First-principles data

crystal, symmetry, theory, result, experiment
CaS8Zr4, R-3m, DFT (r2SCAN), volume 24 Å3/atom, -
Pd2RhTi, P4/mmm, DFT (r2SCAN), Bader volume averaged over Ti sites 9.4 Å³; Bader volume averaged over Rh sites 16.5 Å³; Bader volume averaged over Pd sites 16.0 Å³, -
C12H12F3NO3S, P1, r2SCAN+rVV10, volume 9 Å3/atom, "volume 10.41 Å³/atom (293 K, diffraction)"
Br2Cl3Tl5, C2/m, r2SCAN+rVV10, formation energy relative to the convex hull 47 meV per atom; crystal binding energy relative to isolated atoms 2.93 eV atom⁻¹; D_calc 6.41 g/cm3; DFT+SOC formation energy -0.978 eV atom⁻¹, -